When NbTiV2O8 (Imm2) is calculated with DFT-LDA, the average DOS within approximately ±0.4 eV of the Fermi level is 0.418 states/eV per atom, the spin polarization near E_F is 55.34 % and the largest single-site spin moment (m_max) is 0.975 μ_B.

We ran r2SCAN meta-GGA on BaMn5O7 (P6_3mc) and found that its largest single-site spin moment (m_max) is 4.350 μ_B.

We ran r2SCAN meta-GGA on B2 NiGa and found that its volume per atom is 11.9 Å³ per atom. Experiment gives it a volume of 12.09 Å³/atom (diffraction).

We ran DFT (PBEsol) on BaNbMnAs2 (I-4m2) and found that its average DOS within approximately ±0.2 eV of the Fermi level is 0.496 states/eV per atom, its spin polarization near E_F is -25.37 % and its largest single-site spin moment (m_max) is 2.631 μ_B.

When Ge3Si3N8 (Pm) (-0.75% biaxial strain in the (001) plane) is calculated with DFT-LDA, the calculated E_gap is 3.66 eV.

When EuZnGe (Immm) is calculated with r2SCAN+D3(BJ), the average DOS within approximately ±0.2 eV of the Fermi level is 1.303 states/eV per atom, the spin polarization near E_F is 95.89 % and the largest single-site spin moment (m_max) is 6.469 μ_B.

We ran r2SCAN meta-GGA on SrCu2Sb2 (P4/nmm) (-1% (001) biaxial strain) and found that its a-axis length is 4.518 angstrom, its c-axis length is 10.90 angstrom, its crystallographic density D_x is 6.843 g cm⁻³, its ⟨d_NN⟩ is 2.780 angstrom, its minimum first-shell coordination distance d_min of Sr is 3.404 angstrom and its distance from strontium to the furthest atom in its first coordination sphere is 4.004 angstrom. Experimentally, unstrained SrCu2Sb2 (CaBe2Ge2-type tetragonal, P4/nmm) has a = 4.516, c = 10.901 Å (300 K, powder XRD).

When InBP2 (R3m) is calculated with DFT-LDA, the average DOS within approximately ±0.2 eV of the Fermi level is 0.081 states/eV per atom.